Computed values

r²SCAN gives HfTi2PtS8 (space group C2/m) a bulk elastic modulus of 49 GPa.

BEEF-vdW predicts that Sn2Se3Te (space group P3m1) has a theoretical E_gap of 0.00 eV.

r²SCAN gives TiSe₂ (space group P2₁/c) an ω_max(Γ) of the simulation cell of 282.2 cm-1.

r²SCAN predicts that GaAl₅P₅As (space group Cm) (under 1 GPa) has a total (electronic + ionic) dielectric constant of 9.9.

PET-OMat-S (machine-learned potential) predicts that WPdPt (space group Cmcm) has a lowest Γ-point phonon frequency excluding acoustic modes (imaginary reported as negative) of 71.81 cm-1.

HSE gives LaPdGe2Si (space group I4mm) (+2% biaxial strain in the (100) plane, other dimensions held) a theoretical E_gap of 0.00 eV.

mBEEF predicts that Sc₄LiMg (space group P1̄) (remark: doubtful: it includes the strain energy of another functional's geometry) has a ΔH_f of 0.02 eV per atom.

PET-OMAD-S (machine-learned potential) gives NbGe₂ (space group Fddd) a bulk elastic modulus of 144 GPa.

r²SCAN predicts that ordered Cd₀.₂Hg₀.₈S₀.₂Se₀.₈ (space group I4̄m2) has a lattice parameter along the a axis of 4.334 Å, a c lattice constant of 30.54 Å, a D_calc of 7.311 g/cm³ and an average nearest-neighbor distance of 2.640 Å.

PET-OMAD-S (machine-learned potential) predicts that In₃AlGa₂P₆ (space group C2/m) has a ΔH_f of -0.08 eV per atom.

MACE-MPA-0 (machine-learned potential) predicts that Au3Cd (space group Pm-3m) has an average volume per atom of 18.6 A^3/atom. Experimentally, Au3Cd (P4/mmm) has a volume of 17.46 Å³/atom (diffraction).

GGA-PBEsol predicts that RbBrF₂ (space group P6₃/mmc) (shear strain of +1.5% between the [0001] and [11̄00] directions) has a strain energy of -0.018 meV/atom and a shear stress of -0.013 GPa.

HSE predicts that Ga2Al2TeS3Se2 (space group P1) has a theoretical direct gap E_g,dir of 2.861 eV.

rVV10 gives LiYBr₄ (space group C2/m) (remark: doubtful) a directional harmonic mean hole mass ⟨1/m_h*⟩⁻¹ of 1.120 m_0.

PET-OMat-S (machine-learned potential) gives Ba₂ZrS₂Te₂ (space group I4/mmm) a ΔH_f of -1.73 eV per atom.

GGA-PBEsol gives Ca₃W₂N₆ (space group I4/mmm) (remark: without LO-TO splitting) a highest Γ-point phonon frequency of 923 cm-1.

r²SCAN predicts that Hg₂Cd₄SeTe₅ (space group P3m1) (remark: doubtful) has a lattice thermal conductivity κ_⊥ (normal to c) at 300 K of 1.430 W m⁻¹ K⁻¹.

M08-SO gives Zr3SSe5 (space group P3m1) (at 2 GPa) a theoretical E_gap of 2.96 eV.

LDA predicts that 1T-HfS₂ (shear strain of +1.2% between the [11̄00] and [112̄0] directions) has a theoretical E_gap of 0.87 eV. Experimentally, HfS2 (P-3m1) has a band gap of 2.06 eV (an indirect gap, at 20 K, by optical transmittance and thermoreflectance, on a single crystal).

PET-OMAD-S (machine-learned potential) predicts that Ta₂Nb (space group I4/mmm) has an elastic tensor component C44 of 21.38 GPa, a Voigt-Reuss-Hill Poisson ratio ν_VRH of 0.436, an isotropic aggregate V_P of 3.688 km s⁻¹, a polycrystalline transverse sound velocity of 1.238 km s⁻¹ and a Θ_D (elastic) of 161.1 K.

r2SCAN+D3(BJ) predicts that C₆N₄ (space group P2₁/c) (under 1 GPa) has a theoretical E_gap of 2.15 eV.

HSE predicts that Ta2CrIr (space group P4/mmm) (at 4 GPa) has a theoretical E_gap of 0.00 eV.

r²SCAN gives TaMoC₂ (space group P6̄) a ρ_ph(300 K) in the ab plane of 77.55 μΩ-cm, a phonon contribution to the c-axis resistivity at 300 K of 104.4 μΩ-cm, a dimensionless electron–phonon coupling λ_el-ph of 0.913 and an electron mean free path at 300 K of 2.638 nm.

r2SCAN+D4 gives SO₂ (space group P2₁2₁2₁) (shear strain of +4.5% between the [001] and [010] directions) a strain energy of 0.973 meV/atom and a shear stress of 0.408 GPa.